PET-OMat-S (machine-learned potential) predicts that BaPt2P3 (space group P21/c) has a formation energy from the elements of -0.89 eV/atom.
MACE-MPA-0 (machine-learned potential) gives rhombohedral BaPbTa₁₅O₃₂ (space group R3, #146) a formation energy from the elements of -2.83 eV/atom.
BEEF-vdW predicts that orthorhombic Nb₃Ge (space group Cmcm, #63) (remark: doubtful: it includes the strain energy of another functional's geometry) has a formation energy from the elements of -0.24 eV/atom.
r2SCAN+SOC gives tetragonal WPtAu (space group P4/nmm, #129) a formation energy from the elements of -0.10 eV/atom.
r2SCAN gives monoclinic CuAg₃Ga₂Al₂Te₈ (space group C2, #5) a formation energy from the elements of -0.36 eV/atom.
PBEsol gives orthorhombic Ag₂SiS₃ (space group Cmc2₁, #36) a formation energy from the elements of -0.39 eV/atom.
vdW-DF3-opt2 predicts that tetragonal MoGeSi (space group P4/nmm, #129) (remark: doubtful: it includes the strain energy of another functional's geometry) has a formation energy from the elements of -0.33 eV/atom.
r2SCAN predicts that V3WO8 (space group Immm) has a formation energy from the elements of -2.60 eV/atom.
SevenNet-0 (machine-learned potential) gives monoclinic CuAgSn₂Zn₂Mn₂Se₈ (space group C2, #5) a formation energy from the elements of -0.43 eV/atom.
PBEsol predicts that monoclinic YSc₂Al₂N₅ (space group C2/m, #12) has a formation energy from the elements of -1.62 eV/atom.
HSE06 gives CaPtAl2 (space group R3m) (remark: doubtful: it includes the strain energy of another functional's geometry) a formation energy from the elements of -0.87 eV/atom.
PBEsol gives orthorhombic Co₂Cu₅ (space group Immm, #71) a formation energy from the elements of 0.15 eV/atom.
r2SCAN predicts that TlF3 (space group Pnma) has a formation energy from the elements of -2.01 eV/atom. Experimentally, it has a formation enthalpy of -136.9 kcal/mol (298 K).
TM predicts that cubic YPo (space group Fm3̄m, #225) (remark: doubtful: it includes the strain energy of another functional's geometry) has a formation energy from the elements of -1.00 eV/atom.
rMS-RPBEl gives tetragonal Ag₃Hg₂In₃Se₈ (space group P4̄, #81) (remark: doubtful: it includes the strain energy of another functional's geometry) a formation energy from the elements of -0.30 eV/atom.
PBEsol gives hexagonal Zr₆AlAs₂ (space group P6̄2m, #189) a formation energy from the elements of -0.77 eV/atom.
HSE06 gives Zr3Ta2C5 (space group C2/m) (remark: doubtful: it includes the strain energy of another functional's geometry) a formation energy from the elements of -0.95 eV/atom.
HSE06 predicts that monoclinic Mn₃Fe₉Co₂Ni (space group Cm, #8) (remark: doubtful: it includes the strain energy of another functional's geometry) has a formation energy from the elements of 0.48 eV/atom.
r2SCAN predicts that orthorhombic Zr₃CoSi₂ (space group Pnma, #62) has a formation energy from the elements of -0.79 eV/atom.
HSE06 predicts that hexagonal VNiGa (space group P6̄m2, #187) (remark: doubtful: it includes the strain energy of another functional's geometry) has a formation energy from the elements of -0.21 eV/atom.
LAK predicts that cubic Be₆Mn₈Si₆O₂₄SeS (space group P23, #195) (remark: not the ground state; doubtful: it includes the strain energy of another functional's geometry) has a formation energy from the elements of -2.69 eV/atom.
HSE06 gives Ti5Ru6As (space group Immm) (remark: doubtful: it includes the strain energy of another functional's geometry) a formation energy from the elements of -0.93 eV/atom.
r2SCAN+rVV10 predicts that Mg3Pd4Al2 (space group P-3m1) (remark: doubtful: it includes the strain energy of another functional's geometry) has a formation energy from the elements of -0.72 eV/atom.
r2SCAN predicts that monoclinic Ba₅BiSbO₂ (space group Cm, #8) has a formation energy from the elements of -1.91 eV/atom.
rVV10 gives a two-dimensional crystal of monoclinic V₂Sn₂S₃Se₅ (space group Cm, #8) (1-layer slab) a formation energy from the elements of -0.44 eV/atom.
HSE06 predicts that rhombohedral Ag₃AuSe₂ (space group R32, #155) (remark: doubtful: it includes the strain energy of another functional's geometry) has a formation energy from the elements of -0.13 eV/atom. Experiment gives Ag3AuSe2 (I4132) a formation enthalpy of -77.17 kJ/mol (powder, 298.15 K, EMF of solid-state galvanic cells).
MACE-MPA-0 (machine-learned potential) predicts that hexagonal Ti₂CoAl₃ (space group P6₃/mmc, #194) has a formation energy from the elements of -0.47 eV/atom.
SG4 predicts that trigonal Ba₃AsPS₈ (space group P3m1, #156) (remark: doubtful: it includes the strain energy of another functional's geometry) has a formation energy from the elements of -1.15 eV/atom.
r2SCAN gives tetragonal Rh₄NiIn₅ (space group P4/mmm, #123) a formation energy from the elements of -0.43 eV/atom.
PBEsol gives rhombohedral MgLa₂FeSe₃S₃ (space group R3, #146) a formation energy from the elements of -1.30 eV/atom.
HSE06 predicts that Ti2VCN2 (space group I4/mmm) (remark: doubtful: it includes the strain energy of another functional's geometry) has a formation energy from the elements of -1.41 eV/atom.
SCAN+rVV10 gives rhombohedral Al₈As₃PSb₄ (space group R3̄m, #166) (remark: doubtful: it includes the strain energy of another functional's geometry) a formation energy from the elements of -0.11 eV/atom.